First-principles data

r2SCAN+SOC gives Al2CTe in P-4m2 a calculated VBM–CBM gap of 0.00 eV.

GGA-PBEsol gives Cd2HgS2Se in P1 a lowest Γ-point phonon frequency excluding acoustic modes (imaginary reported as negative) of 29.35 cm-1.

LDA gives ZnCu2Cl4 in I-42m (at 16 GPa) a V/N of 15.6 Å^3/atom.

PBEsol+D3 predicts that In3GaSe2S2 in R3m (under biaxial strain of +1% in the (0001) plane) has an E_strain of 1.429 meV per atom and a mean biaxial stress (tension positive) of 0.878 GPa.

GGA-PBEsol gives Cd2BrCl5 in C2 an E_f of -0.85 eV/atom.

r2SCAN+rVV10 gives MgZrN2 in R-3m (under biaxial strain of -1% in the (0001) plane) a V/N of 11.2 Å^3/atom.

PET-OMat-S (machine-learned potential) predicts that SrCdBiF in P4/nmm (+2% [110] uniaxial strain, lateral dimensions fixed) (remark: without LO-TO splitting) has a highest optical phonon frequency at Γ of 208 cm-1.

Measurements on unstrained GaS (P63/mmc) find a volume of 21.57 Å³/atom (diffraction). r2SCAN+D3(BJ) predicts that GaS in R-3m (-3% strain applied along the [11-20] axis) has a V/N of 21.1 Å^3/atom.

HSE predicts that Ga5PAs2Sb2 in R3m (remark: doubtful: the gap is so narrow that the bands may be inverted) has a directionally averaged hole effective mass (harmonic mean) of 0.098 m0.

rVV10 predicts that SnMo3S5Te3 in P3m1 has a bulk modulus of 40 GPa.

GGA-PBEsol predicts that Nb2VIr in Ama2 has a longitudinal wave velocity of the polycrystalline aggregate of 5.837 km/s, an isotropic aggregate VS of 3.108 km/s and a Debye temperature ΘD from the average sound velocity of 413.7 K.

r²SCAN gives LiGaSeS in I212121 an a of 5.657 Å, a unit-cell parameter b of 5.787 Å, a unit-cell parameter c of 10.54 Å, a crystal density of 3.612 g/cm^3, an average nearest-neighbour interatomic distance of 2.360 Å and a distance from S to its farthest first-shell neighbor of 2.448 Å.

HSE03+SOC gives CaScRh2 in P4/mmm (remark: doubtful) an average DOS within approximately ±0.2 eV of the Fermi level of 0.345 states/eV per atom and an average Fermi velocity of 6.475 10⁵ m/s.

PET-OMat-S (machine-learned potential) gives Ta3Mo3Al2C4 in P-3m1 (remark: without LO-TO splitting) a highest optical phonon frequency at Γ of 655 cm-1.

M08-HX predicts that BeCd3S4 in P-43m (+1% biaxial strain in the (001) plane) has a calculated VBM–CBM gap of 4.81 eV.

r²SCAN predicts that PbHg4Se2Te3 in I-4m2 has a calculated VBM–CBM gap of 0.20 eV.